First-principles data

Within r²SCAN+rVV10, Gd₂CuO₂N (space group No. 71) is found to have a formation energy of -2.4 eV/atom. Within PBE0, RbKMg₂F₆ (rubidium potassium magnesium fluoride) (space group No. 123) is found to have a formation energy of -3.4 eV/atom. KCo₄O₈ (potassium cobalt oxide) (space group No. 11) was studied in HSE06, where its net magnetic moment equals 0.0 μB/atom. Within r2SCAN, In₃AlSb₄ (indium aluminum antimonide) (space group No. 121) is found to have a volume of 34 Å³/atom. Within r²SCAN+rVV10, Ba₂Zn₂Sb₃As (space group No. 99) is found to have a volume of 28 Å³/atom. IrTcF₈ (iridium technetium fluoride) (space group No. 15) was studied in r2SCAN, where its net magnetic moment equals 0.0 μB/atom. Within PBE, Li₂AlCrS₄ (lithium aluminum chromium sulfide) (space group No. 10) is found to have a net magnetic moment of 0.0 μB/atom. Within r²SCAN+rVV10, TiF3 (space group P63/mcm) is found to have a volume of 13 Å³/atom. When TiF3 (R-3c) is measured, the volume is 14.53 Å³/atom (diffraction). Within r2SCAN, Ba3Ga5Si (space group P-6m2) is found to have a formation energy of -0.6 eV/atom. Within r2SCAN, NaRh₆Si₃B (space group No. 187) is found to have a bulk modulus of 208 GPa. Within r2SCAN, RbYbPt3 (space group P-3m1) is found to have a density of 11.94 g/cm³, a cohesive energy of 4.64 eV/atom and a states at Fermi level of 1.15 per eV per atom. Within r²SCAN+rVV10, LaSeBr (space group No. 61) is found to have a density of 5.24 g/cm³ and a cohesive energy of 5.11 eV/atom. La₂CI₂ (space group No. 166) was studied in r2SCAN, where its net magnetic moment equals 0.0 μB/atom. Within PBE, KLi6BiO6 (space group R-3m) is found to have a net magnetic moment of 0.0 μB/atom. BaFeH₈ (barium iron hydride) (space group No. 129) was studied in HSE06, where its calculated band gap equals 3.9 eV. Within r²SCAN+rVV10, Mg₂Al₂Se₅ (magnesium aluminum selenide) (space group No. 164) is found to have a formation energy of -1.2 eV/atom.